nickel germanide (P2_13, No. 198) by DFT-r2SCAN -> volumetric mass density 8.56 g/cm3, cohesion energy 4.35 eV/atom, N(E_F) 0.244 per eV per atom
AlMo4N5 (Pm, No. 6) by DFT-r2SCAN -> volume per atom 10 Å^3/atom
perovskite MnO3V (Pnma, No. 62) by r²SCAN+U -> shear modulus μ 97 GPa, Young modulus 250 GPa
(11-26) Fe6MoTi2 surface (R-3m, No. 166) by DFT-r2SCAN -> γ_surf 2.6 J m-2
HgZn4Se5 (I-4), Se vacancy by r²SCAN+rVV10, against HSE06's band edges -> donor ionization energy ΔE_D from the conduction band edge 1.26 eV, deepest defect energy level (above the VBM or below the CBM, whichever is closer) 0.58 eV
Ir3Mn5 (Cmmm, No. 65) by DFT-r2SCAN -> formation enthalpy -0.4 eV/atom
MoNbTi2 (Imm2, No. 44) by DFT-r2SCAN -> formation enthalpy 0.0 eV/atom
dibromine pentoxide (P2_1/c, No. 14) by r²SCAN+rVV10 -> volume per atom 16 Å^3/atom
Ba2O3Sn (Pnma, No. 62) by DFT-r2SCAN -> magnetization M 0.0 μB/atom
molybdenum(III) oxide (R-3c, No. 167) by r²SCAN+U -> shear modulus μ 71 GPa, Young modulus 188 GPa
HfNbMn4 (P63mc) by DFT-PBEsol -> K_0 216 GPa
CFeY (P4_2/mmc, No. 131) by DFT-PBEsol -> formation enthalpy -0.2 eV/atom
BS8V4 (F-43m, No. 216) by DFT-r2SCAN -> shear modulus μ 64 GPa, Young modulus 156 GPa
O2P2Sr5 (Pbcm, No. 57) by DFT-r2SCAN -> volume per atom 26 Å^3/atom
CuFeGa2Te6Tl2 (P-4m2, No. 115) by r²SCAN+rVV10 -> magnetization M 0.0 μB/atom
Al2Si2Sr (P-3m1, No. 164) by DFT-r2SCAN -> K_0 64 GPa [observed: bulk modulus = 64 GPa (alpha, trigonal CaAl2Si2-type, powder, 300 K, high-pressure synchrotron XRPD)]